Simulation summary

| crystal | symmetry | theory | result | measured |
|---|---|---|---|---|
| Hf5C4Se | R-3m | SevenNet-0 (machine-learned potential) | shear modulus (Hill average) 110.0 GPa; Young's modulus (Hill average) 280.9 GPa; elastic constant C11 354.4 GPa; elastic constant C12 110.6 GPa; elastic constant C13 145.6 GPa; elastic constant C33 378.8 GPa | - |
| AlCuTe₂ | Fdd2 | WC | calculated band gap 1.08 eV | AlCuTe2 (I-42d): band gap 2.06 eV |